First-principles data

## orthorhombic PbZrO₃, substitutional Sn impurity at the Pb site (8-fold site), 1 out of 8
r2SCANh results
calculated max. energy gap near EF: 3.534 eV
calculated highest occupied to lowest unoccupied eigenvalue gap: 3.534 eV

## Ge1 In2 Mg1 O6 (space group #146), neutral vacancy on the Mg sublattice, cell size N_atoms = 40
GW (G0W0 from r2SCAN) results
calculated max. energy gap near EF: 2.211 eV

## Al1 Be4 Co1 (space group #216), substitutional Ir impurity at the Co site, 1 out of 8
GGA-PBEsol results
calculated max. energy gap near EF: 0.543 eV
calculated highest occupied to lowest unoccupied eigenvalue gap: 0.543 eV

## Fr1 In1 O2 (space group #122), neutral vacancy on the In sublattice, cell size N_atoms = 32
DD-RSH-CAM results
remark: doubtful
calculated max. energy gap near EF: 2.909 eV

## beta-SeO₂ (space group #26)
GGA-PBEsol results
calculated max. energy gap near EF: 3.606 eV
calculated highest occupied to lowest unoccupied eigenvalue gap: 3.606 eV

## Au1 Mg1 Rb1 Te2 (space group #12), neutral vacancy on the Mg sublattice, cell size N_atoms = 30
DD-RSH-CAM results
remark: doubtful
calculated max. energy gap near EF: 2.027 eV

## monoclinic Cs₂CdI₄ (space group #11), neutral vacancy on the I sublattice (5-fold site), cell size N_atoms = 28
HSE results
calculated max. energy gap near EF: 2.675 eV
largest on-site spin moment: 0.214 μ_B

## ordered Cd₀.₈₇₅Zn₀.₁₂₅S (space group #38), substitutional Se impurity at the S site (site 1 of 6), 1 out of 16
DD-r2SCANH results
calculated max. energy gap near EF: 2.630 eV
calculated highest occupied to lowest unoccupied eigenvalue gap: 2.630 eV

## alpha-LiMgN (space group #216), substitutional Pb impurity at the Li site, 1 out of 16
HSE results
remark: doubtful
calculated max. energy gap near EF: 1.512 eV
total magnetic moment per cell: 0.249 μ_B
largest on-site spin moment: 0.031 μ_B
experiment: undoped LiMgN (alloy, Fm-3m): band gap 3.3 eV

## Cd1 Te7 Zn6 (space group #160), substitutional Cl impurity at the Te site (site 6 of 7), x_Cl = 4.76%
BLYP results
calculated max. energy gap near EF: 0.603 eV
calculated highest occupied to lowest unoccupied eigenvalue gap: 0.000 eV

## LiO2 (space group P21/c)
DD-RSH-CAM results
calculated max. energy gap near EF: 3.762 eV
calculated highest occupied to lowest unoccupied eigenvalue gap: 3.762 eV

## Cu1 In1 Mn2 Se4 (space group #121), neutral O in an interstitial position, cell size N_atoms = 32
HSE results
calculated max. energy gap near EF: 0.355 eV
calculated highest occupied to lowest unoccupied eigenvalue gap: 0.355 eV
total magnetic moment per cell: 0.000 μ_B
largest on-site spin moment: 4.399 μ_B

## SnSi2Ge3 (space group Pm)
HSE12s results
calculated max. energy gap near EF: 0.688 eV
calculated highest occupied to lowest unoccupied eigenvalue gap: 0.688 eV

## Al2PAs (space group C222), Ge substituting for As (site 1 of 2), 1 in 12
r²SCAN results
calculated max. energy gap near EF: 1.528 eV
calculated highest occupied to lowest unoccupied eigenvalue gap: 0.000 eV

## K3AlO3 (space group C2/m)
PBEsol+D3 results
calculated max. energy gap near EF: 3.037 eV
calculated highest occupied to lowest unoccupied eigenvalue gap: 3.037 eV

## Mo2 Nb2 O11 (space group #166)
r2SCANh results
calculated max. energy gap near EF: 3.381 eV
calculated highest occupied to lowest unoccupied eigenvalue gap: 3.381 eV

## In7GaSe8 (space group P3m1), neutral Ga interstitial, 48-atom cell
r2SCAN+D3(BJ) results
calculated max. energy gap near EF: 0.744 eV
calculated highest occupied to lowest unoccupied eigenvalue gap: 0.000 eV

## Mg1 O6 Zn5 (space group #115), neutral O self-interstitial, cell size N_atoms = 48
HSE results
calculated max. energy gap near EF: 2.832 eV
calculated highest occupied to lowest unoccupied eigenvalue gap: 2.832 eV

## Ca1 Cr2 Hf1 O6 (space group #146)
r2SCAN+rVV10 results
calculated max. energy gap near EF: 2.564 eV
calculated highest occupied to lowest unoccupied eigenvalue gap: 2.564 eV

## Mo1 O8 Si1 Y2 (space group #5)
HSE results
calculated max. energy gap near EF: 3.699 eV
calculated highest occupied to lowest unoccupied eigenvalue gap: 3.699 eV

## NaZr2TiF11 (space group C2/m), S substituting for F (site 1 of 5), 1 in 22
HSE results
calculated max. energy gap near EF: 1.361 eV
calculated highest occupied to lowest unoccupied eigenvalue gap: 0.142 eV
total magnetic moment per cell: 3 μ_B
largest on-site spin moment: 1.091 μ_B

## Ag1 C2 N3 (space group #62)
DD-PBE0 results
calculated max. energy gap near EF: 5.680 eV
calculated highest occupied to lowest unoccupied eigenvalue gap: 5.680 eV

## F5 Sr1 Ti1 (space group #15), neutral Ti antisite on the Sr site, cell size N_atoms = 28
M06-SX results
calculated max. energy gap near EF: 4.288 eV
calculated highest occupied to lowest unoccupied eigenvalue gap: 2.124 eV
total magnetic moment per cell: 6 μ_B
largest on-site spin moment: 1.701 μ_B

## Al3 In4 Sb7 (space group #44)
GGA-PBEsol results
calculated max. energy gap near EF: 0.362 eV
calculated highest occupied to lowest unoccupied eigenvalue gap: 0.362 eV

## Ge1 Hf2 O8 Ti1 (space group #65)
DD-RSH-CAM results
calculated max. energy gap near EF: 4.440 eV
calculated highest occupied to lowest unoccupied eigenvalue gap: 4.440 eV

## O2 Ta1 (space group #88), substitutional Nb impurity at the Ta site, 1 out of 8
r²SCAN results
calculated max. energy gap near EF: 1.977 eV
calculated highest occupied to lowest unoccupied eigenvalue gap: 0.268 eV
experiment: O2 Ta1 (P42/mnm): band gap 0.3 eV (film, spectroscopic ellipsometry)

## I6 Na2 Sb1 Tl1 (space group #146), substitutional Ag impurity at the Na site (site 1 of 2), 1 out of 8
HSE results
calculated max. energy gap near EF: 2.514 eV
calculated highest occupied to lowest unoccupied eigenvalue gap: 2.514 eV

## Au4 S3 Tl2 (space group #59)
HSE results
calculated max. energy gap near EF: 1.682 eV
calculated highest occupied to lowest unoccupied eigenvalue gap: 1.682 eV
experiment: Au4 S3 Tl2 (phase not stated): band gap 1.63 eV (direct)

## Br6 Na1 Rb2 Sc1 (space group #87), substitutional I impurity at the Br site (2-fold site), 1 out of 30
revM06 results
calculated max. energy gap near EF: 6.284 eV
calculated highest occupied to lowest unoccupied eigenvalue gap: 6.284 eV

## In2GaAl3Sb6 (space group P1), Ge substituting for Al (site 1 of 2), 1 in 9
HSE results
calculated max. energy gap near EF: 0.802 eV
calculated highest occupied to lowest unoccupied eigenvalue gap: 0.000 eV

## rock-salt YN (space group Fm-3m), Sc substituting for Y, 1 in 16
HSE results
calculated max. energy gap near EF: 1.102 eV
calculated highest occupied to lowest unoccupied eigenvalue gap: 1.102 eV
experiment: undoped YN (Fm-3m): band gap 1.5 eV

## 12R-Ba₄CeMn₃O₁₂
r²SCAN results
remark: not the ground state
calculated max. energy gap near EF: 2.019 eV
calculated highest occupied to lowest unoccupied eigenvalue gap: 2.019 eV